Crystal; Symmetry; Case; Functional; Remark; Theoretical energy band gap [eV]; lab value
IrV11; No. 71; (001) surface plane, slab thickness = 12.5 Å; vdW-DF-C09; -; 0.0; -
Ga5IrSc3; No. 189; -; HISS; -; 0.0; -
CN2Zn; No. 122; (110) surface plane, slab thickness = 6.2 Å; r2SCAN meta-GGA; doubtful: the cells may differ in a second way, such as a distortion that only some of them made, so their differences needn't come from the stated change; 3.9; bulk CN2Zn (I-42d): band gap = 4.32 eV (indirect gap)
Sr2Au2Sb; Immm; (010) surface, 9.9 Å film; HSE06 hybrid DFT; -; 0.0; -
Au2Ga2Ni; No. 156; -; HSE06 hybrid DFT; -; 0.0; -
ScI3; R-3; -; HISS; -; 3.6; -
Y2Ni2Te; P-6m2; (11-20) surface, 8.0 Å film; r²SCAN+rVV10; -; 0.0; -
ordered AlP0.25As0.25Sb0.5; No. 156; (11-20) surface plane, slab thickness = 4.1 Å; HISS; -; 2.6; -
Al2BaPt; No. 63; (001) surface plane, slab thickness = 7.3 Å; HSE12s; -; 0.0; -
pyrite-type N2Si; -; (001) surface plane, slab thickness = 11.1 Å; HSE06 hybrid DFT; -; 4.8; -
Ba3Lu2O6; No. 139; (101) surface plane, slab thickness = 12.6 Å; HISS+SOC; -; 4.4; -
Al4Mo; No. 87; (001) surface plane, slab thickness = 10.5 Å; HISS; -; 0.0; -
AgCu2Sn4; -; slab cut parallel to the (10-11) plane, ~7 Å thick, indexed on the ordered crystal's axes, outermost Sn replaced by Al; HSE06 hybrid DFT; -; 0.0; -
VSn2O6; C2/m; -; DFT-LDA; -; 0.0; -
Cl6NbRb2; No. 225; (111) surface plane, slab thickness = 23.0 Å; WC; -; 0.0; -
Ag2GeK2S4; No. 70; (001) surface plane, slab thickness = 10.4 Å; HSE06 hybrid DFT; -; 3.2; -
Ca2Nb2O7; No. 12; (110) surface plane, slab thickness = 5.5 Å; HSE06 hybrid DFT; -; 5.6; bulk Ca2Nb2O7 (phase not stated): band gap = 4.3 eV (powder)
ordered Cs0.5K0.5C; No. 62; (010) surface plane, slab thickness = 11.7 Å; HISS; -; 3.9; -
CoNi3Si4; No. 26; (110) surface plane, slab thickness = 8.5 Å; DFT (PBEsol); -; 0.0; -
Al2Mg3O8Si; No. 8; -; HSE06 hybrid DFT; -; 5.3; -
KBaSb; P63/mmc; (11-20) surface, 8.9 Å film; HSE06 hybrid DFT; -; 0.6; -
CoPt2Cu4; P1; -; r2SCAN meta-GGA; -; 0.0; -
Cu4HfZn4; No. 139; (100) surface plane, slab thickness = 8.4 Å; HSE06 hybrid DFT; -; 0.0; -
BaPo; Fm-3m; (110) surface, 12.5 Å film; sX-LDA; -; 1.3; -